DFT results

In experiments on ZnO (P63mc), the highest zone-centre phonon is 552 cm⁻¹ (the silent B1 mode, at 10 K, by inelastic neutron scattering, on a single crystal). Within PBEsol, body-centered tetragonal zinc oxide (remark: without LO-TO splitting) is found to have a top zone-centre optical mode of 572 cm-1. Li3Ge2 (P4/mbm, tetragonal) was studied in PBE (remark: without LO-TO splitting), where its top zone-centre optical mode equals 407 cm-1.